First-principles data

compound & symmetry & lab value & method & volume per atom [A^3/atom] \\
\hline
Mo$_2$InNaO$_8$ & I$\bar{4}$ & Mo2InNaO8 (P-1): volume 15.82 Å³/atom (diffraction) & r²SCAN+rVV10 & 12 \\
Zr$_3$Sc$_7$Cs$_3$S$_{15}$ & Cm & - & r2SCAN & 24 \\
HgCu$_2$GeSe$_2$S$_2$ & C2 & - & r2SCAN & 21 \\
Y10Pt5Bi & Aea2 & - & r2SCAN & 26 \\
La$_{23}$MoO$_{48}$ & Pm & - & r2SCAN & 15 \\
Li7Sr4CuSi4O16 & P-4 & - & r2SCAN & 11 \\
Rb$_2$O & P4$_2$/mnm & Rb2O (Fm-3m): volume 25.52 Å³/atom (diffraction) & r²SCAN+rVV10 & 29 \\
InCdPSe & R3m & - & r²SCAN+rVV10 & 27 \\
Sn$_4$RhLa$_4$ & C2/m & - & r2SCAN & 30 \\
ThMgPN & P4/nmm & - & HSE06 & 19 \\
CuPt-ordered Ga2SbAs & R3m & - & r²SCAN+rVV10 & 25 \\
Ba3Co4Al17 & Cmmm & - & r2SCAN & 19 \\
Ta$_2$TiO$_7$ & P$\bar{1}$ & - & HSE06 & 13 \\
ZnDyAsO & P4/nmm & - & HSE06 & 17 \\
SnP$_2$O$_7$ & P$\bar{1}$ & SnP2O7 (Pa-3): volume 14.04 Å³/atom (diffraction) & r²SCAN+rVV10 & 13 \\
W$_3$Ta$_5$La$_4$CsO$_{28}$ & P1 & - & r2SCAN & 18 \\
Ti5SbSe3 & Cm & - & r²SCAN+D3 & 19 \\
PbO & Ibam & PbO (P4/nmm): volume 19.67 Å³/atom (182 K, diffraction) & r²SCAN+rVV10 & 19 \\
Zn$_2$K$_2$O$_3$ & P2$_1$/c & - & r2SCAN & 15 \\
SnBe$_4$SrO$_7$ & P6$_3$mc & - & r²SCAN+rVV10 & 9 \\
In$_2$CaAs$_2$ & P6$_3$/mmc & - & r²SCAN+rVV10 & 26 \\
K$_8$OSe$_3$ & Pm$\bar{3}$m & - & HSE06 & 34 \\
Ta$_2$SrSb$_2$O$_9$ & R32 & - & r2SCAN & 17 \\
Zn$_4$VZr & P4/mmm & - & r2SCAN & 15 \\
La5LuSi12N22 & P4nc & - & HSE06 & 12 \\
NdOs4P12 & Im-3 & - & r2SCAN & 16 \\
TiIr & Cmmm & TiIr (P4/mmm): volume 14.74 Å³/atom (diffraction) & r2SCAN & 15 \\
RuGa$_{15}$ON$_{15}$ & Cm & - & r2SCAN & 12 \\
1T-ZrS$_2$ & - & - & r²SCAN+D4 & 23 \\
Pt$_2$Hf$_2$N & P$\bar{3}$m1 & - & r2SCAN & 16 \\
Fe3Ni4 & I4/mmm & - & r2SCAN & 11 \\
mullite-type Al$_4$Bi$_2$O$_9$ & - & volume 11.87 Å³/atom (diffraction) & r2SCAN & 12 \\